Computed values

formula  space group  system  method  result  measured
monoclinic TaYS4  P2/c  -  PBEsol  average distance from the S site to the atoms in its nearest-neighbour shell 2.393 angstrom  -
tetragonal HfCo2Si2  I4/mmm  -  PET-OMAD-S (machine-learned potential)  bulk modulus 189 GPa  -
cubic barium fluoride  Fm-3m  at 7.5 GPa  LAK  V/N 18.3 Å³ per atom  BaF2 (Fm-3m) at ambient pressure: volume = 19.86 Å³/atom (diffraction)
CdSnS2  P-6m2  -  WC  calculated electronic band gap 0.00 eV  -